Calculated properties

Compound & Space group & System & Method & Remark & Result & measured \\
\hline
WMo & P2/m & - & DFT (PBEsol) & - & lattice parameter a 2.723 angstrom; b-axis length 4.445 angstrom; lattice parameter c 7.703 angstrom; theoretical density 14.95 g/cm3; average distance from each atom to its closest neighbor 2.718 angstrom; β (conventional cell) 90.08 ° & - \\
LaMnSi$_{2}$ & Cmcm & - & DFT (PBEsol) & - & lattice parameter a 4.107 angstrom; b-axis length 17.52 angstrom; lattice parameter c 3.992 angstrom & a = 4.191, b = 17.68, c = 4.073 Å (293 K, diffraction, on the paper's own axes) \\
SrPbZrTiO$_{6}$ & I-4 & (100)-oriented surface, 11.4 Å film & DFT (PBE) & - & surface energy per unit area 0.87 J/m2 & - \\
beta-Ga2O3 & C2/m & (100) surface, 12.1 Å film & DFT (PBE) & - & ionisation energy 7.04 eV & - \\
titanium trisulfide & P2$_{1}$/m & nanosheet, 1 layer & PET-OMAD-S+D3(BJ) (machine-learned potential) & - & energy of cleavage 0.69 J/m2 & - \\
NaScSTe & R3m & - & PET-OMAD-S (machine-learned potential) & without LO-TO splitting & ω$_{max}$(Γ) 294 cm^-1 & - \\
MgAl & R-3m & (11-20)-oriented surface, 9.2 Å film & PBE+rVV10L & - & DOS within ~0.2 eV of E$_{F}$ 0.415 states/eV per atom & - \\
titanium monocarbide & - & thin (001)-oriented layer, about 13 Å thick & DFT (PBE) & - & calculated band gap 0.00 eV & - \\